DFT results

BrClH4MnO2 (Cm) was studied in DFT (PBE), where its shortest distance from O to its first shell of neighbours equals 0.992 Å and its longest distance from O to its first shell of neighbours equals 0.996 Å.
Sr2H2ClBr (P4mm) (-1.6% uniaxial strain along [100]) was studied in DFT (PBEsol), where its volume equals 19.8 Å³/atom.
Hf2ZrTiS8 (P-42m) (at 7.5 GPa) was studied in MACE-MPA-0 (machine-learned potential), where its volume equals 18.9 Å³/atom.
AlGa5N6 (P3m1) (uniaxial strain ∥ [11-20]: -0.5%) was studied in DFT (PBEsol), where its mean transverse strain equals 0.121 %.
antiperovskite InNSc3 (-4.5% (001) biaxial strain, out-of-plane dimension fixed) was studied in DFT (PBE), where its calculated band gap equals 0.00 eV.
Fe6In13Pd7 (R-3) was studied in DFT (PBE), where its lattice constant a equals 16.85 Å and its lattice constant c equals 5.674 Å.
Within DFT (PBE), AsBaFZn (P4/nmm) (remark: doubtful: the gap is so narrow that the bands may be inverted) is found to have an electron effective mass of 0.21 m_e.
TaNbAsP (Imm2) (+1.6% biaxial strain in the (001) plane) was studied in PET-OMAD-S (machine-learned potential), where its energy relative to the unstrained cell equals 7.627 meV/atom and its mean in-plane stress, positive in tension equals 4.769 GPa.
Mn3O8Ru (Pm) (uniaxial strain ∥ [100]: +0.8%) was studied in MS2 (remark: not the ground state), where its density of states within about 0.4 eV of the Fermi level equals 0.172 states/eV per atom, its spin polarisation near the Fermi level equals -1.80 % and its largest spin moment on one atom equals 2.710 μB.
Within SCAN, BaPb3 (Pm-3m) is found to have a calculated band gap of 0.00 eV. In experiments on BaPb3 (R-3m), the band gap is 0 eV (a metal, no gap).
Within GFN1-xTB (tight binding), In5P3As2 (R3m) (remark: without LO-TO splitting) is found to have a highest zone-center phonon of 348 cm-1.
MoReS4 (R3m) was studied in vdW-DF-cx, where its formation energy equals -0.81 eV/atom.
Within DFT (PBE), cubic perovskite O3PbZr (starting from the Pm-3m structure) is found to have a formation energy of -2.44 eV/atom.
Co2Mo2Si3Ti (Cmcm) (at p = 4 GPa) was studied in DFT (PBE), where its longest distance from Mo to its first shell of neighbours equals 3.142 Å and its change in volume equals -1.802 %.
A sheet of WTiSe3Te (-1.5% biaxial strain in its plane) was studied in DFT (PBEsol), where its density of states within about 0.2 eV of the Fermi level equals 0.571 states/eV per atom.
Within DFT (PBEsol), Al2NbRu3 (Cmmm) (uniaxial strain ∥ [001]: +3.6%) is found to have a calculated band gap of 0.00 eV.
Within r2SCAN meta-GGA, InBi (Pm-3m) is found to have a volume of 29.1 Å³/atom. When InBi (P4/nmm) is measured, the volume is 29.88 Å³/atom (diffraction).
Within DFT (PBEsol), cubic AlSb is found to have a lattice constant a of 6.168 Å, a density of 4.210 g/cm³, a mean distance to the nearest neighbour of 2.671 Å, a shortest distance from Sb to its first shell of neighbours of 2.671 Å and a longest distance from Sb to its first shell of neighbours of 2.671 Å. In the lab, it shows a = 6.14 Å (cubic) and a density of 4218 kg/m³ (298 K).
Co2Ga5Ru3 (R-3m) was studied in SevenNet-0 (machine-learned potential), where its shear modulus (Hill average) equals 56.98 GPa, its Young's modulus (Hill average) equals 154.8 GPa, its elastic constant C11 equals 263.8 GPa, its elastic constant C12 equals 146.5 GPa, its elastic constant C13 equals 137.6 GPa and its elastic constant C33 equals 273.2 GPa.
Within HSE06 hybrid DFT, Ni4Co4CN (P4/mmm) is found to have a calculated band gap of 0.00 eV.
Within PET-OMat-S (machine-learned potential), NbNi2Sc (Pm) is found to have a bulk modulus of 139 GPa.
CN3Ti4 (R-3m) was studied in DFT (PBEsol), where its formation energy equals -1.71 eV/atom.
Within DFT (PBE), Li2CaSiO4 (I-42m) (at 5 GPa) is found to have a hole mass (harmonic mean over directions) of 1.843 m_e.
Within DFT (PBE), α-NaS (remark: doubtful) is found to have a lowest optical phonon at the zone centre (negative if imaginary) of 62.17 cm⁻¹.
InSb (P4/mmm) was studied in DFT (PBEsol), where its lowest optical phonon at the zone centre (negative if imaginary) equals 17.46 cm⁻¹.
Within DFT (PBEsol), rock-salt ClNa is found to have a volume of 21.9 Å³/atom. Experiment gives ClNa (Fm-3m) a volume of 22.43 Å³/atom (diffraction).
ordered GaTe0.25Se0.75 (P3m1) (+2.4% (0001) biaxial strain, out-of-plane dimension fixed) was studied in revPBE+D3(BJ), where its calculated smallest direct gap equals 0.156 eV.
4H-SiC (P63mc) was studied in DFT (PBEsol), where its calculated band gap equals 2.11 eV. Experiment gives it a band gap of 3.26 eV (4H, indirect).
sphalerite (SZn) (uniaxial strain ∥ [111]: -0.75%) was studied in HSE06@PBE, where its calculated smallest direct gap equals 3.382 eV. Measurements on unstrained SZn (cubic, F-43m) find a band gap of 3.68 eV (298 K).
SiGe2N4 (P21/m) (+1.5% biaxial strain in the (001) plane) was studied in DFT (PBEsol), where its energy relative to the unstrained cell equals 5.739 meV/atom and its mean in-plane stress, positive in tension equals 5.503 GPa.
AlBiFe4Pd2 (R3m) was studied in revPBE, where its volume equals 15.4 Å³/atom.
Within PBE+U, Co9EuIn2 (P4/mbm) is found to have a lattice constant a of 8.276 Å and a lattice constant c of 4.932 Å.